Calculated properties

[GGA-PBEsol] cubic Pb3Lu (Pm-3m, cubic): unit cell dimension a = 4.782 angstrom [observed: a = 4.786 Å (powder, diffraction)]
[r2SCAN+rVV10] wurtzite GaN with Sc on 50% of the cation sites, (0001) film at +2% biaxial strain, one quasi-random Ga24Sc24N48 cell (remark: not checked against measurements): a-axis length = 3.451 angstrom, c lattice parameter = 4.908 angstrom
[r2SCAN+rVV10] polar orthorhombic (Pca21) Hf0.5Zr0.5O2 with Mg on 3.12% of the cation sites and compensating vacancies on 1.56% of the O sites, (111) film at -3% biaxial strain, one quasi-random Zr16Hf15MgO63 cell (remark: not checked against measurements): a-axis length = 5.173 angstrom, cell length b = 4.999 angstrom, c lattice parameter = 5.028 angstrom
[r2SCAN+rVV10] perovskite SrHfO3 with 1 Sr for Hf and 1 O vacancy in 8 formula units, lowest arrangement found, stress-free, space group P1, pseudocubic axes a ≤ b ≤ c (remark: not checked against measurements): unit-cell dimension a = 4.076 angstrom, unit-cell dimension b = 4.113 angstrom, unit cell parameter c = 4.137 angstrom, V/f.u. = 69.36 Å3, average cation–anion–cation bond angle between linked octahedra = 155.7 deg, maximum lattice angle deviation from 90° = 0.5 deg
[r2SCAN+rVV10] rock salt GaN with Li on 8.33% of the cation sites and Nb on 8.33% of the cation sites, stress-free, one quasi-random Ga40Li4Nb4N48 cell (remark: not checked against measurements): a-axis length = 4.241 angstrom
[GGA-PBEsol] wurtzite AlN alloyed with Mg and Ta at 25% and 12.5% of the cation sites, respectively, (0001) film at +1% biaxial strain, one quasi-random Al30Mg12Ta6N48 cell (remark: not checked against measurements): a-axis length = 3.259 angstrom, c lattice parameter = 4.996 angstrom
[r²SCAN] Hg2Cd (I4/mmm) (remark: the lattice has imaginary phonons at 295 K in one or more functionals): unit cell dimension a = 4.069 angstrom, unit-cell parameter c = 8.617 angstrom [observed: a = 3.966, c = 8.607 Å (MoSi2 type)]
[r2SCAN+rVV10] Ruddlesden-Popper form of Sr4Ti3O10, (001) film at 0% biaxial strain, space group Cmce, the ideal Ruddlesden-Popper cell's axes a ≤ b (remark: not checked against measurements; its symmetry isn't settled): unit-cell dimension a = 3.893 angstrom, unit-cell dimension b = 3.893 angstrom, unit cell parameter c = 28.077 angstrom, V/f.u. = 212.79 Å3, average cation–anion–cation bond angle between linked octahedra = 178.3 deg
[GGA-PBEsol] wurtzite AlN with Mg on 6.25% of the cation sites and compensating vacancies on 2.08% of the N sites, stress-free, one quasi-random Al45Mg3N47 cell (remark: not checked against measurements): a-axis length = 3.138 angstrom, c lattice parameter = 4.999 angstrom
[r²SCAN] wurtzite Al0.67Sc0.33N with Zn on 2.08% of the cation sites and O on 2.08% of the anion sites, stress-free, one quasi-random Al31Sc16ZnN47O cell (remark: not checked against measurements): a-axis length = 3.269 angstrom, c lattice parameter = 5.000 angstrom
[GGA-PBEsol] cation–anion codoped Pca2₁ Hf0.5Zr0.5O2 (La on 12.5% of cation sites, F on 6.25% of anion sites), stress-free, one quasi-random Hf14Zr14La4O60F4 cell (remark: not checked against measurements): a-axis length = 5.316 angstrom, cell length b = 5.116 angstrom, c lattice parameter = 5.161 angstrom
[GGA-PBEsol] Heusler SnNi2Sc (Fm-3m, cubic): unit cell dimension a = 6.175 angstrom [observed: a = 6.228 Å (diffraction)]
[r2SCAN+rVV10] layered hexagonal phase of Al0.67Sc0.33N with an yttrium cation fraction of 8.33%, constrained to stay flat, clamped to the wurtzite phase's (0001) plane at 0% biaxial strain, one quasi-random Al28Sc16Y4N48 cell (remark: not checked against measurements): a-axis length = 3.327 angstrom, c lattice parameter = 4.570 angstrom
[r2SCAN+rVV10] layered hexagonal (held flat) Zn0.67Mg0.33O with Ge on 2.08% of the cation sites and compensating vacancies on 2.08% of the cation sites, stress-free, one quasi-random Zn30Mg16GeO48 cell (remark: not checked against measurements): a-axis length = 3.438 angstrom, c lattice parameter = 4.328 angstrom
[LDA] perovskite SrTiO3 with 1 Sc for Ti and 1 interstitial H in 4 formula units, lowest arrangement found, stress-free, space group P1, pseudocubic axes a ≤ b ≤ c (remark: not checked against measurements): unit-cell dimension a = 3.815 angstrom, unit-cell dimension b = 3.886 angstrom, unit cell parameter c = 4.011 angstrom, V/f.u. = 59.46 Å3, average cation–anion–cation bond angle between linked octahedra = 166.1 deg, maximum lattice angle deviation from 90° = 0.2 deg
[r2SCAN+rVV10] sphalerite-structure Al0.67Sc0.33N:Lu (12.5 at.% of cations), stress-free, one quasi-random Al26Sc16Lu6N48 cell (remark: not checked against measurements): a-axis length = 4.620 angstrom
[r2SCAN+rVV10] wurtzite AlN alloyed with Zn and Zr at 8.33% and 8.33% of the cation sites, respectively, (0001) film at 0% biaxial strain, one quasi-random Al40Zn4Zr4N48 cell (remark: not checked against measurements): a-axis length = 3.165 angstrom, c lattice parameter = 5.012 angstrom
[GGA-PBEsol] layered hexagonal phase of AlN with a lanthanum cation fraction of 16.7%, constrained to stay flat, clamped to the wurtzite phase's (0001) plane at +3% biaxial strain, one quasi-random Al40La8N48 cell (remark: not checked against measurements): a-axis length = 3.348 angstrom, c lattice parameter = 4.703 angstrom
[GGA-PBEsol] w-AlN:La with La at 16.7% of cation sites, stress-free, one quasi-random Al40La8N48 cell (remark: not checked against measurements): a-axis length = 3.251 angstrom, c lattice parameter = 5.186 angstrom
[r²SCAN] C15 Mo2Hf: unit cell dimension a = 7.5479 angstrom [observed: a = 7.555 Å (η, MgCu2 type)]
[GGA-PBEsol] wurtzite AlN with silicon substituted on 6.25% of cation sites and a compensating cation-vacancy concentration of 2.08% of cation sites, (0001) film at -3% biaxial strain, one quasi-random Al44Si3N48 cell (remark: not checked against measurements): a-axis length = 3.011 angstrom, c lattice parameter = 5.059 angstrom
[r²SCAN] zinc blende GaN with Ca on 12.5% of the cation sites and compensating vacancies on 4.17% of the N sites, stress-free, one quasi-random Ga42Ca6N46 cell (remark: not checked against measurements): a-axis length = 4.587 angstrom
[LDA] w-AlN:Er with Er at 8.33% of cation sites, stress-free, one quasi-random Al44Er4N48 cell (remark: not checked against measurements): a-axis length = 3.146 angstrom, c lattice parameter = 4.983 angstrom
[r2SCAN+rVV10] wurtzite AlN with Sr on 12.5% of the cation sites and Si on 12.5% of the cation sites, stress-free, one quasi-random Al36Sr6Si6N48 cell (remark: not checked against measurements): a-axis length = 3.187 angstrom, c lattice parameter = 5.110 angstrom